When Ta (P-421m) is measured, the volume is 18.44 Å³/atom (295 K, diffraction). When Ta (Pm-3n) is calculated with optB86b-vdW, the volume is 18.4 Å³/atom.